AgGa5Te8 (P-42m, tetragonal); HSE; computed lowest direct bandgap 1.048 eV
V3Mn6Zn2Cd (Cmmm, orthorhombic); r2SCAN+rVV10 (remark: doubtful: it includes the strain energy of another functional's geometry); alloy formation enthalpy from the P4/mmm parent compounds VMn2Zn and VMn2Cd 19.05 meV/atom
PbCd5Se6 (C2/m, monoclinic); HSE03; cell volume per atom 24.1 Å^3/atom
CaF2 (Fm-3m); DFT-LDA; cell volume per atom 12.6 Å^3/atom [experiment: volume 13.59 Å³/atom (diffraction)]
NaGaSnO4 (I-4, tetragonal); GGA-PBEsol; min. optical phonon freq. at Γ (imag. as negative) 136.8 cm^-1
SiSTe (P21/c, monoclinic); HSE06+D3(BJ); cell volume per atom 27.0 Å^3/atom
Hf2Te (I4/mmm, tetragonal); TM; cell volume per atom 21.1 Å^3/atom
InSnIBr2 (C2/m, monoclinic); r2SCAN+SOC; formation enthalpy -0.80 eV atom⁻¹
Cd4ZnHgSe6 (P1, triclinic); GGA-PBEsol (remark: doubtful: the gap is so narrow that the bands may be inverted); effective mass of electrons 0.03 m_0
BeCu2SnTe4 (I-42m, tetragonal); PET-OMat-S (machine-learned potential); cell volume per atom 27.5 Å^3/atom
Be3CdSe2Te2 (Fmm2, orthorhombic); r²SCAN; average bond length from Cd to its 4 closest atoms 2.686 Å
RhIn2 (Fm-3m, cubic); GGA-PBEsol; min. optical phonon freq. at Γ (imag. as negative) 144.2 cm^-1; λep 0.332; electron mean free path at 300 K 12.66 nm
Si2GeSn (R3m), at 8 GPa; OFR2; near-Fermi-level density of states (DOS, window half-width ≈ 0.2 eV) 0.081 states/eV per atom
ordered In0.375Ga0.625Se0.625S0.375 (P3m1, trigonal), (0001) in-plane biaxial strain of +1.5%, no out-of-plane cell relaxation; HSE06+D3(BJ) (remark: without LO-TO splitting); highest-frequency Γ mode without LO–TO splitting 321 cm^-1
ordered K0.5Na0.5BaBr3 (R3, rhombohedral), (0001) in-plane biaxial strain of +1.5%, no out-of-plane cell relaxation; HSE; computed Eg 5.61 eV
HfTa3Cr8 (P-4m2, tetragonal); AM05; computed Eg 0.00 eV